Computed values

When monoclinic lanthanum dititanate (La2Ti2O7) in P2_1 is calculated with DFT-PBE (remark: of the electrons alone, at long wavelengths), the refraction index is 2.35 and the birefringence Δn is 0.136. When trigonal manganese niobium oxide (Mn4Nb2O9) in P-3c1 is calculated with BLYP (remark: of the electrons alone, at long wavelengths), the refraction index is 2.72 and the birefringence Δn is 0.162. We ran DFT-r2SCAN on galena (lead sulfide) in Fm-3m (remark: of the electrons alone, at long wavelengths) and found that its refraction index is 3.74 and its birefringence Δn is 0.000. Experimentally, it has a refractive index of 3.91 (average index, visible light). We ran r²SCAN+D3 on orthorhombic barium yttrium zinc oxide (BaY2ZnO5) in Pnma (remark: of the electrons alone, at long wavelengths) and found that its refraction index is 2.05 and its birefringence Δn is 0.0211. When α-NbO2 in I41/a is calculated with RPBE (remark: of the electrons alone, at long wavelengths), the refraction index is 3.41 and the birefringence Δn is 0.183. When spinel ZnGa2O4 in Fd-3m is calculated with RPBE (remark: of the electrons alone, at long wavelengths), the refraction index is 2.08 and the birefringence Δn is 0.000. Measurements on it find a refractive index of 1.948 (spinel, single crystal, at 600 nm, ellipsometry). When tetragonal zirconia (ZrO2) in P4_2/nmc is calculated with DFT-HSE06 (remark: of the electrons alone, at long wavelengths), the refraction index is 2.18 and the birefringence Δn is 0.109. Experiment gives ZrO2 (phase not stated) a size of the birefringence of 0.07. Experiment gives ZrO2 (tetragonal, P42/nmc) a refractive index of 2.05 (film, visible region, approximate). When cubic magnesium germanide is calculated with r²SCAN+D3 (remark: of the electrons alone, at long wavelengths), the refraction index is 3.57 and the birefringence Δn is 0.000. As measured, it has a refractive index of 3.9 (at 550 nm, approximate value). When rock-salt sodium bromide (on the r2SCAN+rVV10 structure) is calculated with r²SCAN+rVV10 with independent particles and G0W0's gap, at 589 nm, the refraction index is 1.62 and the birefringence Δn is 0.000. In the lab, it shows a refractive index of 1.64 (single crystal, at 589.3 nm). When wurtzite aluminum nitride is calculated with PBE+D3 (remark: of the electrons alone, at long wavelengths), the refraction index is 2.12 and the birefringence Δn is 0.0523. Experimentally, AlN (P63mc) has a refractive index of 2.15 (infrared). We ran B3LYP on MgO in Fm-3m (remark: of the electrons alone, at long wavelengths) and found that its refraction index is 1.71 and its birefringence Δn is 0.000. In the lab, it shows a refractive index of 1.736 (fcc, at 589 nm). When rock-salt silver bromide in Fm-3m (on the r2SCAN+D4 structure) is calculated with DFT-r2SCAN (remark: of the electrons alone, at long wavelengths), the refraction index is 2.30 and the birefringence Δn is 0.000. Measurements on it find a refractive index of 2.253 (at 589.3 nm). When chalcopyrite ZnSiAs2 in I-42d (on the r2SCAN structure) is calculated with r²SCAN with independent particles and HSE06's gap (remark: at long wavelengths), the refraction index is 3.22 and the birefringence Δn is 0.0208. Experimentally, ZnSiAs2 (I-42d) has a refractive index of 3.1 (experimental value quoted from a compilation). When olivine-type beryllium aluminate is calculated with r²SCAN+D3 (remark: of the electrons alone, at long wavelengths), the refraction index is 1.73 and the birefringence Δn is 0.00683. Experimentally, it has a refractive index of 1.75 (chrysoberyl, gemstone, birefringent) and a size of the birefringence of 0.009 (chrysoberyl, single crystal, at 589 nm). We ran HSE06+D3 on cubic potassium tantalate (remark: of the electrons alone, at long wavelengths) and found that its refraction index is 2.12 and its birefringence Δn is 0.000. In the lab, KTaO3 (Pm-3m) shows a refractive index of 2.24 (cubic perovskite, at 633 nm, 298 K). We ran PBE+D3 on fluorite calcium fluoride (remark: of the electrons alone, at long wavelengths) and found that its refraction index is 1.51 and its birefringence Δn is 0.000. As measured, it has a refractive index of 1.4339 (fluorite, at 589 nm). As measured, CaF2 (Fm-3m) has a size of the birefringence of 0.0025 (evaporated film, from columnar microstructure, optic axis normal to film). We ran DFT-HSE06 on CdCl2-type CoCl2 in R-3m (on the r2SCAN+rVV10 structure) (remark: on the structure from r²SCAN+rVV10, of the electrons alone, at long wavelengths) and found that its refraction index is 1.86 and its birefringence Δn is 0.196. In experiments on it, the refractive index is 1.51 (at 630 nm). We ran DFT-HSE06 on orthorhombic gadolinium scandate (GdScO3) in Pnma (on the r2SCAN+rVV10 structure) (remark: on the structure from r²SCAN+rVV10, of the electrons alone, at long wavelengths) and found that its refraction index is 2.05 and its birefringence Δn is 0.0487. When GdScO3 (Pnma) is measured, the refractive index is 2.17 (film, ellipsometry at 400 nm). We ran r²SCAN0 on rock-salt calcium oxide in Fm-3m (remark: of the electrons alone, at long wavelengths) and found that its refraction index is 1.79 and its birefringence Δn is 0.000. In the lab, it shows a refractive index of 1.837 (single crystal, at 589 nm, 298 K). When rutile MnF2 in P42/mnm (on the r2SCAN+U structure) is calculated with r²SCAN+U with independent particles and HSE06's gap, at long wavelengths, the refraction index is 1.50 and the birefringence Δn is 0.0215. In the lab, MnF2 (P42/mnm) shows a refractive index of 1.476 (rutile, single crystal) and a size of the birefringence of 0.029 (at 632 nm). We ran DFT-PBEsol on monazite-(Nd) (neodymium phosphate) (remark: of the electrons alone, at long wavelengths) and found that its refraction index is 1.89 and its birefringence Δn is 0.0794. As measured, it has a refractive index of 1.793 (monazite, at 589 nm, least principal value, natural mineral). When NaClO3 in P213 (on the r2SCAN+rVV10 structure) is calculated with DFT-r2SCAN (remark: of the electrons alone, at long wavelengths), the refraction index is 1.54 and the birefringence Δn is 0.000. In the lab, NaClO3 (P213) shows a refractive index of 1.5151 (G0_3, at 589 nm). When rock-salt cobalt(II) oxide in Fm-3m is calculated with PBEsol+U (remark: of the electrons alone, at long wavelengths, on the crystal relaxed again in that), the refraction index is 2.54. In the lab, it shows a refractive index of 2.3 (at 589 nm). We ran DFT-HSE06 on T′-phase neodymium cuprate (on the r2SCAN structure) (remark: on the structure from r²SCAN, of the electrons alone, at long wavelengths) and found that its refraction index is 2.17 and its birefringence Δn is 0.268. When zinc-blende GaP in F-43m (on the r2SCAN+rVV10 structure) is calculated with DFT-r2SCAN (remark: of the electrons alone, at long wavelengths), the refraction index is 3.05 and the birefringence Δn is 0.000. Measurements on it find a refractive index of 3.31. When double perovskite barium magnesium tungstate is calculated with r²SCAN+D3 (remark: of the electrons alone, at long wavelengths), the refraction index is 2.06 and the birefringence Δn is 0.000. When BiMg2VO6 in Pnma is calculated with revPBE+D3 (remark: of the electrons alone, at long wavelengths), the refraction index is 2.01 and the birefringence Δn is 0.156. When orthorhombic barium magnesium fluoride (BaMgF4) in Cmc2_1 is calculated with B3LYP (remark: of the electrons alone, at long wavelengths), the refraction index is 1.46 and the birefringence Δn is 0.0291. Experimentally, BaMgF4 (Cmc21) has a refractive index of 1.4678 (single crystal, at 532 nm, middle principal value, 298 K). When wolframite-type magnesium tungstate in P2/c is calculated with r²SCAN+D3 (remark: of the electrons alone, at long wavelengths), the refraction index is 2.03 and the birefringence Δn is 0.212. In experiments on it, the refractive index is 2.0478 (at 633 nm, middle principal value, prism coupler). When wolframite-type manganese molybdate in P2/c is calculated with PBE+D3 (remark: D3 may have made this false; of the electrons alone, at long wavelengths), the refraction index is 3.74 and the birefringence Δn is 0.943. Experiment gives MnMoO4 (C2/m) a refractive index of 2.11 (mean index, strongly birefringent). When orthorhombic MgTe2O5 in Pbcn is calculated with DFT-PBEsol (remark: of the electrons alone, at long wavelengths), the refraction index is 2.17 and the birefringence Δn is 0.189. When chalcopyrite cadmium silicon arsenide is calculated with revPBE (remark: of the electrons alone, at long wavelengths), the refraction index is 3.78 and the birefringence Δn is 0.0724.